DFT (PBEsol) predicts that CdMnS2 in P3m1 (remark: not the ground state) has a V/N of 23 A^3/atom.

SevenNet-l3i5 (machine-learned potential) predicts that zirconium germanate in P4/mmm, No. 123 has a V/N of 11 A^3/atom. When ZrGeO4 (I41/a) is measured, the volume is 10.41 Å³/atom (diffraction).

EAM (force field) gives Fe3CoNi3 in Imm2 a V/N of 11 A^3/atom.

PET-OMat-S (machine-learned potential) predicts that SiSn in R3̄m, No. 166 has a V/N of 28 A^3/atom.

DFT (PBEsol) gives stannite copper manganese tin sulfide (under biaxial strain of +1% in the (110) plane) a V/N of 20 A^3/atom.

PET-OMat-S (machine-learned potential) predicts that monoclinic nickel tungstate (ε_[001] = -0.75%, uniaxial) has a V/N of 11 A^3/atom. Experiment gives unstrained NiWO4 (P2/c) a volume of 10.65 Å³/atom (diffraction).

PET-MAD-S 1.6 (machine-learned potential) predicts that Li2InSi in P63/mmc (at 2 GPa) has a V/N of 19 A^3/atom.

DFT (PBEsol) predicts that KYZr2O6 in Amm2 has a V/N of 14 A^3/atom.